DFT results

In the lab, CCoO3 (R-3c) shows a formation enthalpy of -713 kJ/mol (298 K). Calculations on spherocobaltite (CCoO$_{3}$) with r2SCAN yield a formation energy of -1.39 eV per atom. Calculations on AlCoFe (No. 156) with r²SCAN+DMFT at 600 K with a fixed double counting yield a magnetic ions' share of the states at the poorer edge of the gap by DMFT, taken as 0 if there is no gap or a wide band sets it of 0.00 % and a mean lasting moment of the Fe atoms by DMFT of 1.45 μB. Calculations on SeTe$_{4}$Zn$_{5}$ (No. 156) with r²SCAN+rVV10 yield a net magnetic moment of 0.00 μB per atom. Calculations on FeCo6Ga5 (Cmmm) with r2SCAN yield a density of 9.01 g/cm³, an energy above competing phases of 20 meV/atom, a cohesive energy of 4.12 eV/atom and a states at Fermi level of 0.31 per eV per atom. Calculations on MnPd$_{7}$ (No. 225) with r2SCAN yield a density of 11.13 g/cm³, an energy above competing phases of -1 meV/atom, a cohesive energy of 4.19 eV/atom and a states at Fermi level of 1.10 per eV per atom. Calculations on Co$_{8}$MgSc$_{3}$ (No. 160) with r2SCAN yield a density of 6.42 g/cm³, an energy above competing phases of 0 meV/atom, a cohesive energy of 4.52 eV/atom and a states at Fermi level of 1.07 per eV per atom. Calculations on AsPSnZn (No. 9) with HSE06 yield a computed band gap of 1.21 eV. Calculations on MnS$_{8}$Ta$_{4}$ (No. 194) with r2SCAN yield a shear modulus of 51 GPa and a Young's modulus of 125 GPa. With r²SCAN+rVV10, we obtain for Ni2GaGe (P21) a net magnetic moment of 0.00 μB per atom. With r²SCAN+rVV10, we obtain for HgMgTe$_{2}$ (No. 122) a volume of 34.0 Å³ per atom. With a photovoltaic cell's simulation (drift-diffusion, with HSE06's gap and AMSET on r²SCAN's bands), we obtain for AsGaSe (No. 62) a cell efficiency under the laser at 638 nm of 50.2 %, a fill factor under the laser at 638 nm of 82 %, a short-circuit current per watt under the laser at 638 nm of 479 mA/W and an open-circuit voltage under the laser at 638 nm of 1.28 V. With r2SCAN, we obtain for AgCu$_{2}$PSe$_{4}$ (No. 121) a volume of 21.8 Å³ per atom. With r2SCAN, we obtain for Ba$_{2}$I$_{2}$O (No. 72) a volume of 36.5 Å³ per atom. With r²SCAN+U, we obtain for CrF$_{6}$Mg (No. 148) a density of 3.29 g/cm³ and an energy above competing phases of -41 meV/atom. As measured, AgInS2 (I-42d) has a bulk modulus of 54.1 GPa (chalcopyrite). With r²SCAN+rVV10, we obtain for chalcopyrite AgInS$_{2}$ a bulk modulus of 62 GPa. With HSE06, we obtain for alpha-O$_{5}$TiY$_{2}$ a computed band gap of 5.25 eV. With r2SCAN, we obtain for the (110) AgLiO surface (No. 139) a surface energy of 0.44 J/m². With r2SCAN, we obtain for Co$_{3}$Pt$_{5}$ (No. 65) a net magnetic moment of 1.03 μB per atom. With r2SCAN, we obtain for the (21-30) HfN$_{6}$Zr$_{5}$ surface (No. 193) a work function of 3.02 eV. Calculations on FeO$_{6}$Tl$_{3}$ (No. 148) (transition: Curie) with HSE06 fit to orders yield a mean-field Curie temperature by the fit to orders in HSE06 of 39 K, a Curie-Weiss temperature by the fit to orders in HSE06 of -68 K and a magnon bandwidth by the fit to orders in HSE06 of 4 meV. Calculations on Nb$_{2}$S (No. 12) with r2SCAN yield a volume of 17.7 Å³ per atom. When Ag2MoO4 (Fd-3m) is measured, the optical gap is 3.38 eV (the highest of five samples, the lowest being 3.30 eV, at an unstated temperature, by diffuse reflectance, on a powder). With r2SCAN, we obtain for cubic Ag$_{2}$MoO$_{4}$ a computed band gap of 2.42 eV. Calculations on BaInPd$_{2}$Sn (No. 129) with r2SCAN yield a volume of 24.6 Å³ per atom. Calculations on CoC$_{4}$H$_{2}$O$_{4}$·3H$_{2}$O (No. 2) with the RPA on the spins' coupling (on r²SCAN+U's orbitals) (remark: too small to rank the orders) yield a lead of parallel spins by the RPA of 0.0 meV per magnetic atom.